Calculated properties

BaSr3Si8 (R32) by PET-MAD-S 1.6 (machine-learned potential) → formation energy per atom -0.42 eV per atom
ordered PtS0.25Se1.75 (Pm), nanosheet, layer number N = 1 by rev-vdW-DF2 → formation energy per atom -0.29 eV per atom
ordered MgTe0.125S0.375Se0.5 (R-3m) by PET-OMAD-S (machine-learned potential) → formation energy per atom -1.25 eV per atom
CdCl2Cs2F2 (I4/mmm) by PBE+D3(BJ) → formation energy per atom -2.27 eV per atom
Al2CoCu (Pmn21) by SevenNet-l3i5 (machine-learned potential) → formation energy per atom -0.38 eV per atom
CN2Ti2V (P3m1) by SevenNet-l3i5 (machine-learned potential) → formation energy per atom -1.29 eV per atom
N6Nb5Ta (Pmm2) by DFT-PBE → formation energy per atom -1.16 eV per atom
ordered Ba1.5Sr0.5AlNbO6 (I4mm) by DFT-r2SCAN → formation energy per atom -3.18 eV per atom
AgAuPt3 (P-1) by DFT-PBEsol → formation energy per atom 0.04 eV per atom
ordered Ga0.5Al0.5P (R3m) by PET-OMat-S (machine-learned potential) → formation energy per atom -0.52 eV per atom
HfZrN2O (Cm) by DFT-PBEsol → formation energy per atom -2.30 eV per atom
Al6TaTi (C2/m) by DFT-PBE (remark: doubtful: it includes the strain energy of another functional's geometry) → formation energy per atom -0.37 eV per atom
Al2NiPt (P21) by MACE-MPA-0 (machine-learned potential) → formation energy per atom -0.84 eV per atom
Fe3Ge2HfMn3Si4 (P1) by DFT-PBEsol (remark: not the ground state) → formation energy per atom -0.51 eV per atom
CMoNTa (P-6m2) by DFT-PBE (remark: doubtful: it includes the strain energy of another functional's geometry) → formation energy per atom -0.44 eV per atom
AuNi2 (C2/m) by DFT (LDA) (remark: doubtful: it includes the strain energy of another functional's geometry) → formation energy per atom 0.25 eV per atom
FeO6PbRuSr (F-43m) by DFT-PBE → formation energy per atom -1.48 eV per atom
Ge4InBiSb2Te10 (Pm) by DFT-PBE → formation energy per atom -0.09 eV per atom
ordered W0.5Mo0.5Se2 (Pmma) by PBE+rVV10L (remark: doubtful: it includes the strain energy of another functional's geometry) → formation energy per atom -0.61 eV per atom
MoTaW14 (I-42m) by DFT-PBEsol → formation energy per atom 0.07 eV per atom
BaSrHfZrO6 (I-4) by MACE-MPA-0+D3(BJ) (machine-learned potential) → formation energy per atom -3.55 eV per atom
Hf2O12Si3Ti (P2) by DFT-PBE (remark: doubtful: it includes the strain energy of another functional's geometry) → formation energy per atom -2.91 eV per atom
δ-HfN by DFT-PBEsol → formation energy per atom -1.98 eV per atom [measured: formation enthalpy -88.2 kcal/mol (B1, 298 K)]
C5Nb3W3 (Cm) by DFT-PBEsol (remark: doubtful: it includes the strain energy of another functional's geometry) → formation energy per atom -0.30 eV per atom
BrCl8Cs3P2 (C2/m) by SevenNet-0 (machine-learned potential) → formation energy per atom -1.26 eV per atom
AlIn6 (C2/m) by PET-MAD-S 1.6 (machine-learned potential) → formation energy per atom 0.06 eV per atom
ordered HgSe0.5Te0.5 (P3m1) by DFT (LDA) → formation energy per atom -0.14 eV per atom
CaNi2Si2 (I4/mmm) by PET-OMat-S (machine-learned potential) → formation energy per atom -0.65 eV per atom
RuPt4 (I4/mmm) by DFT-PBEsol (remark: doubtful: it includes the strain energy of another functional's geometry) → formation energy per atom 0.00 eV per atom
diaspore-type GaHO2 by DFT-PBEsol → formation energy per atom -1.67 eV per atom [measured: formation enthalpy -705.1 kJ/mol (powder, from solubility measurements and heat-capacity entropy)]
C5GeSi4Sn2 (Cm) by PET-OMAD-S (machine-learned potential) → formation energy per atom 0.36 eV per atom
NiSiTi (P-62m) by DFT (LDA) (remark: doubtful: it includes the strain energy of another functional's geometry) → formation energy per atom -0.73 eV per atom